K3GaSe3 [P21/c] by G0W0 with spin-orbit coupling → computed band gap 4.00 eV
molybdenum boride MoB3 [R-3m, rhombohedral] by r2SCAN → shear modulus 234 GPa, Young's modulus 548 GPa
cobalt phosphide CoP [Pnma, orthorhombic] by PBEsol → density 6.75 g/cm³, energy above competing phases -50 meV/atom, states at Fermi level 0.50 per eV per atom [experiment: density 6.24 g/cm³ (MnP type)]
double perovskite Ba2YSbO6 [Fm-3m, cubic] by r2SCAN → magnetic moment 0.00 μB/atom
titanium niobium nitride Ti4NbN4 [I4/m, tetragonal] by r2SCAN → elongation of the equilibrium shape 1, flatness of the equilibrium shape 1.06, share of the equilibrium shape on its main form of face 65 %, mean surface energy of the equilibrium shape 1.703 J/m², formation energy of a 5 nm particle -1.540 eV per atom, sphericity of the equilibrium shape 0.81
bismuth titanium niobium oxide BiTiNbO6 [Pna21, orthorhombic] by HSE06 (remark: with spin-orbit coupling) → energy above competing phases 32 meV/atom
HoHg3 [P63/mmc] by r2SCAN → bulk modulus 72 GPa
K2Y4Cu4Se9 [C2/m] by r2SCAN+rVV10 → density 5.21 g/cm³, energy above competing phases 6 meV/atom, cohesive energy 4.67 eV/atom
Zn2GeSiN4 [Pmn21, orthorhombic] by HSE06 → volume 10.8 Å³/atom
In8Ga7Al16RuO48 [C2] by r2SCAN → volume 11.6 Å³/atom
calcium tantalum oxide Ca2Ta2O7 [Fd-3m, cubic] by the study of doping limits (r2SCAN, against HSE06's band edges) → n-type doping limit below the conduction-band bottom 0.31 eV, p-type doping limit above the valence-band top 0.74 eV, lower doping limit 0.31 eV
scandium cobalt carbide Sc3CoC4 [Immm, orthorhombic] by r2SCAN+rVV10 → elongation of the equilibrium shape 1.02, flatness of the equilibrium shape 1.15, mean surface energy of the equilibrium shape 2.02 J/m², formation energy of a 5 nm particle -0.380 eV per atom, sphericity of the equilibrium shape 0.91
hafnium telluride Hf3Te4 [P63/m, hexagonal] by r2SCAN+rVV10 → share of the equilibrium shape on {0001} 0.0 %
Zn16Ti5Ge3O32 [C2/m], no spin by r2SCANh → formation energy -2.13 eV/atom
NaIrSe2 [R-3m] by r2SCAN+rVV10 → density 7.69 g/cm³, energy above competing phases 28 meV/atom, cohesive energy 4.24 eV/atom
yttrium iridium silicide Y2IrSi [Amm2, orthorhombic] by r2SCAN → shear modulus 32 GPa, Young's modulus 86 GPa
Be2Pb2AsP3 [C2, monoclinic] by a fit to the RPA's screening (on r2SCAN's bands) → inverse range of the screening 1.21 Å⁻¹
Ir2AlGe2 [P-3m1] by r2SCAN → mean energy of a set of vacancies 1.11 eV
zirconium bismuth telluride Zr3BiTe [P21/m, monoclinic] by r2SCAN → bulk modulus 74 GPa
BeSnAsP [Cc], (10-1) surface by r2SCAN → surface energy 0.95 J/m2
Ni7Zn2Ga3 intermetallic [Fmmm, orthorhombic] by r2SCAN → bulk modulus 184 GPa
β-Mn3Al9Si, double counting: fixed, kelvin: 600 by r2SCAN+DMFT at 600 K with a fixed double counting → magnetic ions' share of the states at the poorer edge of the gap by DMFT, taken as 0 if there is no gap or a wide band sets it 0.00 %
Li3LaPt2 [P6/mmm], (11-21) surface by r2SCAN → work function 2.91 eV
rhodium zinc silicide Rh2ZnSi [Fm-3m, cubic], (1 1 0) face by r2SCAN → adsorption energy of C by r2SCAN 3.067 eV, adsorption energy of CH3 by r2SCAN 0.79 eV, adsorption energy of C less that of CH3 by r2SCAN 2.28 eV
titanium tin oxide TiSn4O10 [P-1, triclinic] by the study of doping limits (r2SCAN, against HSE06's band edges) → n-type doping limit below the conduction-band bottom -0.74 eV, p-type doping limit above the valence-band top 1.04 eV, lower doping limit -0.74 eV
ScBO3 [C2/c] by DD-RSH-CAM → computed band gap 8.09 eV
uranium nickel copper antimonide U6Ni3Cu3Sb8 [C2, monoclinic] by r2SCAN → formation energy -0.57 eV/atom
lead magnesium nickel oxide PbMg24Ni7O32 [Pm-3m, cubic] by r2SCAN+U → magnetic moment 0.03 μB/atom
ZrRh intermetallic [Cmcm, orthorhombic] by r2SCAN → volume 18.1 Å³/atom [experiment: ZrRh (Pm-3m): volume 17.24 Å³/atom (diffraction)]
LiGe2N3 [Cmc21, orthorhombic] by DD-RSH-CAM with spin-orbit coupling → computed band gap 5.11 eV [experiment: band gap 4.16 eV]
Mg2SbN3 [Cmcm, orthorhombic] by HSE06+D3 → computed band gap 2.82 eV
CaYPd6 [P4/mmm] by r2SCAN → density 9.28 g/cm³, energy above competing phases 27 meV/atom, cohesive energy 4.55 eV/atom, states at Fermi level 0.65 per eV per atom